Calculated properties

trigonal TiSnS2Se2 (P3m1, no. 156), (0001)-plane biaxial strain: -2% by PBE+D3(BJ) -> energy relative to the unstrained cell 8.013 meV/atom, mean in-plane stress, positive in tension -2.842 GPa
D022 TaPd3 (I4/mmm, no. 139) by PBE -> volume 15.5 Å³ per atom [lab value: volume = 15.01 Å³/atom (diffraction)]
cubic Co (Fm-3m, no. 225) by PBE -> volume 10.9 Å³ per atom [lab value: volume = 11.13 Å³/atom (diffraction)]
TaVN2 (P-6m2), on the lattice of TaNbN2 by PBEsol -> mean distance to the nearest neighbour 2.196 Å, mean distance from the V site to its 6 nearest neighbours 2.175 Å
6R-TaSe2, initial space group R3m, form 2 by r2SCAN+rVV10 (remark: doubtful: it includes the strain energy of another functional's geometry) -> energy relative to the trigonal prismatic (2H) structure 3.96 meV/atom
cubic CoFe (Pm-3m, no. 221), [111] axis strained uniaxially by +3% by PBEsol -> lattice constant a 2.813 Å, density 8.566 g/cm³, mean distance to the nearest neighbour 2.417 Å, shortest distance from Co to its first shell of neighbours 2.417 Å, longest distance from Co to its first shell of neighbours 2.495 Å, mean transverse strain -0.655 % [lab value: unstrained CoFe (wairauite, Pm-3m): density = 8.23 g/cm³ (calculated from X-ray cell); unstrained CoFe (CsCl type (B2), Pm-3m): a = 2.855 Å]
Cr2WHfN4 (P3m1), on the lattice of Cr2WMoN4 by r2SCAN (remark: doubtful) -> density of states within about 0.4 eV of the Fermi level 0.481 states/eV per atom
α-Bi2Se3, (0001)-plane biaxial strain: -1% by PBE+D3(BJ) -> energy relative to the unstrained cell 1.514 meV/atom, mean in-plane stress, positive in tension -0.857 GPa
cubic AgAl3 (Pm-3m, no. 221) by PBEsol -> bulk modulus 92 GPa
rhombohedral ordered Hf0.5Ti0.5C (R-3m, no. 166) by PW91 -> density of states within about 0.2 eV of the Fermi level 0.148 states/eV per atom
SiGe7 (P-43m) by PBEsol -> lowest optical phonon at the zone centre (negative if imaginary) 70.57 cm⁻¹
Li2SrGeS4 (I-42m) by PET-MAD-S 1.6 (machine-learned potential) -> volume 21.0 Å³ per atom [lab value: volume = 20.73 Å³/atom (293 K, diffraction)]
Fe2PdNiB4 (Pm) by MACE-MPA-0 (machine-learned potential) -> bulk modulus 232 GPa
tetragonal ordered Sn0.125Ge0.125Si0.75 (P-42m, no. 111), at a pressure of 3 GPa by PBE0 -> calculated band gap 1.36 eV
LiCrP2O7 (P21) by r2SCAN -> net moment 0.27 μB per atom
BiTaSe4, nanosheet, uniaxial ΔL/L_0 = +1% along the in-plane direction orthogonal to a shortest lattice vector by MS2 -> work function 5.62 eV
monoclinic TiWO5 (Pm, no. 6), [001] axis strained uniaxially by -1.2% by PET-MAD-S 1.6 (machine-learned potential) -> energy relative to the unstrained cell 0.609 meV/atom, uniaxial stress, positive in tension -1.379 GPa
RbBa4Sb3O (I4/mcm), +1% biaxial strain in the (001) plane by PBE -> strain normal to the (001) plane -0.595 %
cubic WO3 (Pm-3m, no. 221) by PBE (remark: without LO-TO splitting) -> top optical phonon 549 cm⁻¹
zinc-blende NaCl by PBE -> mean electronic relative permittivity 2.078, long-wavelength refractive index (mean over directions) 1.442, birefringence (extraordinary less ordinary index) 0.000 [lab value: NaCl (Fm-3m): electronic permittivity = 2.25 (table mostly at 300 K); NaCl (rocksalt, Fm-3m): refractive index = 1.544 (white light)]
triclinic Pb4AsTe2Br (P-1, no. 2), C2/m site ordering by PET-OMAD-S (machine-learned potential) -> volume 31.6 Å³ per atom
rhombohedral VCr2AlO6 (R3, no. 146), (0001)-plane biaxial strain: +1% by PBE (remark: not the ground state) -> strain normal to the (0001) plane -0.879 %
rhombohedral KNbO3 (R3m) by SevenNet-l3i5 (machine-learned potential) -> volume 13.7 Å³ per atom [lab value: KNbO3 (P4mm): volume = 12.98 Å³/atom (diffraction)]
trigonal Ru2PtAg (P3m1, no. 156), (0001)-plane biaxial strain: +3% by r2SCAN -> strain normal to the (0001) plane -2.212 %
trigonal Ga5AlN6 (P3m1, no. 156), (0001)-plane biaxial strain: -1.5% by PBEsol -> mean electron mass 0.20 electron masses
tetragonal Li2S (P42/mnm, no. 136) by PBE0@PBE -> calculated band gap 4.45 eV
cubic LaB6 (Pm-3m, no. 221), in the EuB6 lattice by r2SCAN -> lowest optical phonon at the zone centre (negative if imaginary) 190.8 cm⁻¹
C, sheet, +3.2% biaxial strain in its plane by PET-OMat-S (machine-learned potential) (remark: without LO-TO splitting) -> top optical phonon 1370 cm⁻¹
L12 Pt3Ga (Pm-3m) by PBEsol -> density of states within about 0.2 eV of the Fermi level 0.668 states/eV per atom, mean Fermi velocity 3.414 10⁵ m/s
Ga2AlAs3 (P3m1) by LDA -> lowest optical phonon at the zone centre (negative if imaginary) 56.06 cm⁻¹
tetragonal Sr2HfRuO6 (I4/m, no. 87) by PBEsol -> lattice constant a 5.622 Å, lattice constant c 8.058 Å, density 7.183 g/cm³, mean distance to the nearest neighbour 2.108 Å
VHfCN (R3m), -1.5% biaxial strain in the (0001) plane by PBEsol -> strain normal to the (0001) plane 1.000 %